HSE06 gives MgCd3S2Se2 (space group R-3m) a theoretical E_gap of 0.85 eV. HSE06 gives Sn4FeSc2Ge2 (space group I4/mmm, tetragonal) a theoretical E_gap of 0.00 eV. rMS-RPBEl predicts that a nanosheet of Ge2SeTe has a theoretical E_gap of 0.63 eV. HSE06 gives ScBiSn2Se2S3 (space group Cm, monoclinic) ((001) biaxial strain, ε = +1.2%) a theoretical E_gap of 0.99 eV. mBEEF gives Hf4Ru3Zn (space group P4/mmm) a theoretical E_gap of 0.00 eV. HISS gives Ni3CoTa4Si4 (space group Pmm2, orthorhombic) a theoretical E_gap of 0.00 eV. HSE06 predicts that Sr2Ra2SiGe (space group P-4m2, tetragonal) has a theoretical E_gap of 0.35 eV. MS1 gives Ni2LuSi3 (space group I4/mmm, tetragonal) a theoretical E_gap of 0.00 eV. r2SCAN predicts that Cu6CaSi2 (space group P4/mmm, tetragonal) has a theoretical E_gap of 0.00 eV. GW (G0W0@PBEsol) predicts that C8H2Cl4O4 (space group C2/m, monoclinic) (at a pressure of 6 GPa) has a theoretical E_gap of 5.01 eV. PBEsol gives Nb5Ge3 (space group I4/mcm, tetragonal) ((100) biaxial strain, ε = -0.5%) a theoretical E_gap of 0.00 eV. Measurements on unstrained Nb5Ge3 (I4/mcm) find a band gap of 0 eV (a metal, no gap). HSE06 predicts that ReTiTe4 (space group Pmmn, orthorhombic) has a theoretical E_gap of 0.00 eV. GW (G0W0@r²SCAN) gives TeAsBr (space group P3m1, trigonal) a theoretical E_gap of 1.58 eV. r2SCAN gives In3Al5Cu4Cr2 (space group C2, monoclinic) a theoretical E_gap of 0.00 eV. HSE06 gives BiMnKCl6 (space group P312, trigonal) (moments aligned ferromagnetically) a theoretical E_gap of 4.70 eV. PBEsol gives HgCdS2 (space group Pmc2_1, orthorhombic) a theoretical E_gap of 0.27 eV. PBEsol gives EuCsTe2 (space group P6_3/mmc, hexagonal) a theoretical E_gap of 0.00 eV. HSEsol gives α-AuTi (uniaxially strained by +1.6% along [001]) a theoretical E_gap of 0.00 eV. r2SCAN predicts that GaAg2CoSc4 (space group R-3m, rhombohedral) has a theoretical E_gap of 0.00 eV. PBEsol gives TaPd4Au3 (space group I4/mmm) a theoretical E_gap of 0.00 eV. HSE06 predicts that SiSe2 (space group P21/c) has a theoretical E_gap of 3.23 eV. Experimentally, SiSe2 (phase not stated) has a band gap of 2.4 eV. rev-vdW-DF2 gives Sc2Rh4ZnAl (space group P4/mmm) a theoretical E_gap of 0.00 eV. PBEsol+DMFT gives TaMoS4 (space group P-6m2, hexagonal) (uniaxially strained by -1.5% along [0001]) a theoretical E_gap of 0.00 eV. PBEsol predicts that cubic GaN (+1.6% axial strain along [110] at fixed cross-section) has a theoretical E_gap of 1.59 eV. In the lab, unstrained GaN (cubic, F-43m) shows a band gap of 3.3 eV. LDA gives Zn4PbTe5 (space group I4/mmm, tetragonal) a theoretical E_gap of 0.00 eV. r²SCAN+rVV10 gives tetragonal PbO (uniaxially strained by -1% along [110]) a theoretical E_gap of 1.45 eV. Measurements on unstrained PbO (P4/nmm) find a band gap of 1.94 eV (300 K, optical absorption). r²SCANh predicts that Li4OBr2 (space group I4/mmm) (+2% biaxial strain in the (110) plane) has a theoretical E_gap of 6.03 eV. HSEsol gives AuOsSc2 (space group P4/mmm, tetragonal) a theoretical E_gap of 0.00 eV. PBEsol gives NpCuPO (space group P4/nmm) a theoretical E_gap of 0.00 eV. HSE06 gives ZrNb4STe9 (space group Cm, monoclinic) a theoretical E_gap of 0.00 eV. HSE06 gives SnAu3 (space group Pmmn, orthorhombic) a theoretical E_gap of 0.00 eV. rev-vdW-DF2 predicts that InAl3Zn4La4 (space group Pm, monoclinic) (uniaxially strained by -0.75% along [100]) has a theoretical E_gap of 0.00 eV.